First-principles data

LaYAuGe [Amm2] | PET-MAD-S 1.6 (machine-learned potential) | bulk modulus 66 GPa
hexagonal WNi₃ [P6₃/mmc] | GGA-PBEsol | volume 11.5 Å³/atom
rhombohedral Co₂NiAl₂ [R3m] | optPBE-vdW | volume 11.8 Å³/atom
In2C3N6 [R-3c] | r²SCAN | density 3.745 g/cm³ | mean distance to the nearest neighbour 1.402 Å | lattice constant a 6.095 Å | lattice constant c 28.91 Å | mean distance from In to its 6 nearest neighbours 2.240 Å
tetragonal LuAsTe [P4/nmm] | r²SCAN | lowest optical phonon at the zone centre (negative if imaginary) 55.66 cm⁻¹
rhombohedral Sr₂LaAl₉ [R3̄m] | r²SCAN | density 3.568 g/cm³ | mean distance to the nearest neighbour 2.876 Å | lattice constant a 5.752 Å | lattice constant c 27.13 Å | mean distance from the Sr site to its 16 nearest neighbours 3.445 Å
Nb5Mo3C4 [Cm] | r2SCAN+D3(BJ)-ATM | density of states within about 0.4 eV of the Fermi level 0.416 states/eV per atom | energy of mixing from Mo2C and Nb2C in the P-3m1 structure -23.53 meV/atom
BaSr2NiS2O2 [P1] | GGA-PBEsol | highest zone-centre vibration of the computed cell 592.6 cm⁻¹ | largest spin moment on one atom 1.191 μB
CaInO2Br [C2/m] | PBEsol+D3(BJ) (remark: doubtful: it includes the strain energy of another functional's geometry) | energy of formation -2.18 eV/atom
tetragonal BaIn₂Te₄ [I422] | HSE | energy of formation -0.94 eV/atom
rhombohedral In₆AlP₆Sb [R3m] | MACE-MPA-0 (machine-learned potential) | energy of formation -0.23 eV/atom
cubic Mg₄CuAg₃Sb₄ [P4̄3m] | PET-OMAD-S (machine-learned potential) | transverse speed of sound in a polycrystal 1.785 km/s | elastic Debye temperature 214.1 K
rhombohedral Ga₃Al₄P₃As₄ [R3m] | GGA-PBEsol (remark: doubtful) | mean electron mass 0.12 m_e
zincblende MgSe, -2.25% biaxial strain in the (110) plane, other dimensions held | WC | energy relative to the unstrained cell 9.284 meV/atom | mean in-plane stress, positive in tension -2.611 GPa
MnFe2Si [Fm-3m], +1.5% uniaxial strain along [001], other dimensions held | LDA | net moment 0.75 μB/atom; vs measured: unstrained MnFe2Si (Fm-3m): saturation moment per atom = 0.525 μB (magnetization)
tetragonal ZnIn₂SnN₄ [I4̄], +2.25% shear strain between [100] and [001] | HSE | theoretical smallest direct gap 0.811 eV | energy relative to the unstrained cell 2.229 meV/atom | shear stress 2.200 GPa
Li3LaP2 [P-3m1] | r²SCAN | mean lattice thermal conductivity at 300 K 3.826 W/(m K) | lattice thermal conductivity across the c axis at 300 K 3.854 W/(m K) | lattice thermal conductivity along the c axis at 300 K 3.770 W/(m K) | mean lattice thermal conductivity at 300 K with a single isotope of each element 3.855 W/(m K)
hexagonal PbTe [P6₃/mmc] | DD-RSH-CAM | theoretical smallest direct gap 1.570 eV; vs measured: PbTe (rocksalt, Fm-3m): smallest direct gap = 0.32 eV (300 K)
IrRu2 [I4/mmm], on the lattice of IrPt2 | LDA | density of states within about 0.2 eV of the Fermi level 1.089 states/eV per atom | mean Fermi velocity 5.195 10⁵ m/s
tetragonal Ba₄AuGa [P4/mmm] | MACE-MPA-0 (machine-learned potential) | energy of formation -0.38 eV/atom
rhombohedral AlLaAg₂ [R3̄m] | HSE | density of states within about 0.2 eV of the Fermi level 0.346 states/eV per atom | mean Fermi velocity 6.879 10⁵ m/s | shear modulus (Hill average) 24.89 GPa | Young's modulus (Hill average) 66.10 GPa | elastic constant C11 119.2 GPa | elastic constant C12 52.03 GPa
monoclinic Ba₂SrCdS₄ [P2/m] | evGW@r2SCAN | theoretical smallest direct gap 3.449 eV
CsF3 [R-3m] | LDA | theoretical smallest direct gap 2.360 eV
Fe5As [Cmmm] | rMS-RPBEl | density of states within about 0.2 eV of the Fermi level 0.718 states/eV per atom | spin polarisation near the Fermi level -11.42 % | largest spin moment on one atom 2.464 μB